DFT results

compound; symmetry; functional; formation enthalpy [eV atom⁻¹]; measured
MgHg2CdTe4; I-42m; r2SCAN+rVV10; -0.46; -
ordered ZnSe0.8S0.2; #160; r2SCAN; -0.87; -
C3 N6 Pr2; #12; r2SCAN+rVV10; -0.90; -
anhydrous beryllium sulfate; #82; r2SCAN+rVV10; -2.02; formation enthalpy = -2.0818 eV/atom (α, 298 K)
O6 Sb1 Sr2 Y1; #14; HSE06; -2.75; -
LiNbO3-type zinc tin trioxide; -; r2SCAN; -1.74; -
Ni12 P7 Zr2; #174; r2SCAN; -0.78; -
Cu2 Ge1 S1 Te3 Zn1; #8; r2SCANh; -0.33; -
O3 Rb2 Zn2; #12; vdW-DF3-opt2; -1.49; -
Ag2 Ge1 Mg1 S4; #7; r2SCAN; -0.66; -
O6 Pd3 Rb1; #12; r2SCAN; -0.73; -
AlB2-type calcium disilicide; #191; r2SCAN+rVV10; -0.35; CaSi2 (R-3m): formation enthalpy = -113 kJ/mol (give or take 0.017, at 298 K, from vapour pressures by Knudsen effusion)
Au1 Ba1 In2 Sn1; #107; r2SCAN+rVV10; -0.64; -
Bi24Nb2O41; P222; r2SCAN; -1.45; -
Ti3Pt; Pm-3n; r2SCAN+rVV10; -0.69; -
C2 Ta1 Zr2; #15; r2SCAN; -0.81; -
CsCl-type RhBe; -; r2SCAN; -0.63; -
Al2 Bi1 Nd1 O6; #44; r2SCAN+rVV10; -3.00; -
Ca2 Ga7 Zn1; #115; r2SCAN; -0.43; -
Ba5Bi2O2; C2/m; r2SCAN+rVV10; -1.83; -
LaPtAu2; C2/c; r2SCAN; -0.85; -
CaZrN2; R-3m; r2SCAN; -1.77; -
yttrium nickelate; #62; r2SCAN; -2.52; -
Fe6 Ge1 V1; #123; r2SCAN; -0.07; -
KPb; I41/acd; r2SCAN; -0.37; -
MgPt2; Fd-3m; r2SCAN; -0.58; -
CrB-type ZrAl; #63; r2SCAN+rVV10; -0.52; formation enthalpy = -0.5493 eV/atom (Knudsen effusion)
Ge1 Hf1 Te4; #36; vdW-DF3-opt2; -0.45; -
Ca1 Ga1 Sn1; #194; rev-vdW-DF2; -0.56; -
Hf1 Se1 Te1; #156; r2SCAN+rVV10; -1.25; -
Bi1 Li4 Mg3; #229; r2SCAN+rVV10; -0.20; -
Li2 Ni2 Si1; #166; PBEsol; -0.38; -